Within DFT-r2SCAN, Fe7RhH in I-4m2 is found to have a calculated band gap of 0.00 eV. Ba₂YFe₃O₈ in P4/mmm, No. 123 was studied in DFT-r2SCAN, where its theoretical density equals 6.06 g/cm^3 and its cohesion energy equals 5.74 eV atom⁻¹. NaUOsO6 in P21 was studied in r2SCAN+U, where its E_f equals -2.23 eV atom⁻¹. pyrite-type MgO₂ was studied in HSEsol, where its calculated smallest direct gap equals 6.74 eV, its theoretical density equals 3.39 g/cm^3 and its formation energy with respect to competing phases equals 119 meV per atom. When it is measured, the density is 3.3 g/cm³. When MgO2 (Pa-3) is measured, the optical gap is 4.41 eV (nanostructure, UV-Vis absorption). Na2MnIrO6 in R3 (transition: Néel) was studied in r2SCAN linear response, Monte Carlo, where its T_N (linear response) equals 214 K. Ta6Ni5B4 in Immm was studied in DFT-PBE, where its E_f equals -0.54 eV atom⁻¹. Within DFT-HSE06, Na5YO4 in P21212 is found to have a calculated band gap of 3.86 eV. Within r2SCAN+rVV10, Mn₂CrTi₂N₅ in R3m, No. 160 is found to have a maximum local magnetic moment of 3.46 μ_B and a lowest energy among non-FM spin configurations, referenced to FM of -384 meV per magnetic atom. Mn₂CuGa in F4̄3m, No. 216 was studied in r2SCAN+rVV10, where its E_f equals -0.16 eV atom⁻¹. Within r2SCAN+U, Y₂NiCrO₆ in P2₁/c, No. 14 is found to have a theoretical density of 5.85 g/cm^3. RhVO4 in P21/c was studied in DFT-r2SCAN, where its net spin moment equals 0.00 μ_B/atom. Re₄Os₃B₃ in P6₃mc, No. 186 was studied in DFT-r2SCAN, where its net spin moment equals 0.00 μ_B/atom. KCu(CN)₂ in R3̄m, No. 166 was studied in DFT-r2SCAN, where its net spin moment equals 0.00 μ_B/atom. K2W3Mo3Se6 in Pm was studied in r2SCAN+rVV10, where its average volume per atom equals 22.7 A^3/atom. Within DFT-r2SCAN, Y₂Mn₃S₆ in C2/m, No. 12 is found to have a calculated smallest direct gap of 1.40 eV. EuInBS₄ in Ama2, No. 40 was studied in r2SCAN+rVV10, where its E_f equals -1.17 eV atom⁻¹. Within r2SCAN+rVV10, LaVOSe₂ in C2/m, No. 12 is found to have an E_f of -2.25 eV atom⁻¹. NiAs-type CuSn was studied in DFT-r2SCAN, where its average volume per atom equals 18.6 A^3/atom. As measured, it has a volume of 19.33 Å³/atom (diffraction). Within r2SCAN+rVV10 fit to orders, Cr3TeBr6F in P3m1 (transition: Curie) is found to have a Weiss constant from a fit to ordered spin states of 273 K. Within r2SCAN+rVV10, Li₂SiAs₂ in P2₁2₁2₁, No. 19 is found to have an average volume per atom of 19.0 A^3/atom. Within r2SCAN+rVV10, KLiMgSe₂ in I4̄m2, No. 119 is found to have an average volume per atom of 24.6 A^3/atom. Sr2FeOsO6 in P4/m was studied in r2SCAN+U, where its average volume per atom equals 12.2 A^3/atom. Within DFT-r2SCAN, Eu2GaAl3 in R-3m is found to have a net spin moment of 0.00 μ_B/atom. Within DFT-PBE, Ir2RhSi in I4/mcm is found to have a net spin moment of 0.00 μ_B/atom. Ti₆CuAgN₂ in Pmmn, No. 59 was studied in DFT-r2SCAN, where its E_f equals -0.89 eV atom⁻¹. LiAgF4 in I-4 was studied in DFT-r2SCAN, where its E_f equals -1.82 eV atom⁻¹. Within DFT-r2SCAN, Sr2CoO2(CO3) in Ima2 is found to have an E_f of -2.25 eV atom⁻¹. Within r2SCAN+rVV10, Tl₂PS₃ in P1̄, No. 2 (no spin) is found to have a calculated band gap of 2.24 eV. CsCuTe₄ in Pnnm, No. 58 was studied in r2SCAN+rVV10, where its first-step O₂ uptake by mass equals 10.2 %. Within DFT-r2SCAN, Zr₆Be₇B₁₆ in R3̄m, No. 166 is found to have a theoretical density of 4.94 g/cm^3, a formation energy with respect to competing phases of 92 meV per atom, a cohesion energy of 6.10 eV atom⁻¹ and a total DOS at the Fermi energy of 0.14 per eV per atom. CoMnSi₂N₄ in C2, No. 5 was studied in DFT-r2SCAN, where its average volume per atom equals 10.3 A^3/atom. CaAlF5 in Pnma was studied in DFT-r2SCAN, where its average volume per atom equals 13.1 A^3/atom. When CaAlF5 (C2/c) is measured, the volume is 13.09 Å³/atom (diffraction).